Simulation summary

RaSiO3 (P2_12_12_1)
functional: r²SCAN
V/N: 17.1 Å^3/atom

intermetallic Ti2IrZn2 (Cmmm)
functional: r²SCAN
V/N: 14.9 Å^3/atom

intermetallic LaCu (Cmcm)
functional: r²SCAN
V/N: 25.0 Å^3/atom

Mn3Fe2V(PO4)6 (P1)
functional: r²SCAN+U
V/N: 11.9 Å^3/atom

vanadium phosphide V4P3 (C2/m)
functional: r²SCAN
V/N: 13.4 Å^3/atom

RhPt4 (I4/m)
functional: r²SCAN
V/N: 15.1 Å^3/atom

intermetallic Y6FeGa2 (P-62m)
functional: r²SCAN
V/N: 25.9 Å^3/atom

Li2AgCrF8 (Cmmm)
functional: r²SCAN+U
V/N: 11.5 Å^3/atom

thallium cerium selenide TlCeSe2 (R-3m)
functional: r²SCAN+rVV10
V/N: 31.0 Å^3/atom

Ca2HgO2Br2 (C2/m)
functional: r²SCAN
V/N: 21.2 Å^3/atom

rock-salt dysprosium antimonide
functional: r²SCAN+rVV10
V/N: 29.2 Å^3/atom
measured: volume 29.12 Å³/atom (diffraction)

intermetallic MgPd5Ag4 (P4/mmm)
functional: r²SCAN
V/N: 16.0 Å^3/atom

FeCr2O4 (I41/amd)
functional: r²SCAN+U
V/N: 10.6 Å^3/atom
measured: FeCr2O4 (Fd-3m): volume 10.50 Å³/atom (diffraction)

intermetallic La3ZnIn (Cmcm)
functional: r²SCAN
V/N: 31.0 Å^3/atom

intermetallic Sc2Pt2Al (Immm)
functional: r²SCAN
V/N: 18.2 Å^3/atom

Cu2GeF6 (P42/mnm)
functional: r²SCAN
V/N: 12.4 Å^3/atom

lanthanum aluminum antimonide La6AlSb2 (P-62m)
functional: r²SCAN+rVV10
V/N: 33.4 Å^3/atom

K6MgH8 (Fm-3m)
functional: r²SCAN
V/N: 21.0 Å^3/atom

scandium zinc arsenide Sc2ZnAs (Amm2)
functional: r²SCAN
V/N: 19.0 Å^3/atom

rubidium indium tin chloride RbInSn2Cl6 (C2/c)
functional: r²SCAN+rVV10
V/N: 31.2 Å^3/atom

Sc6SnAs3P2 (C2/m)
functional: r²SCAN
V/N: 20.7 Å^3/atom

Rb3TiOF5 (I4mm)
functional: r²SCAN
V/N: 18.8 Å^3/atom

C10H12Co2N2O10 (P2_1/c)
functional: r²SCAN+rVV10
V/N: 9.8 Å^3/atom

intermetallic Ta6CrRu (I4/mmm)
functional: r²SCAN
V/N: 16.6 Å^3/atom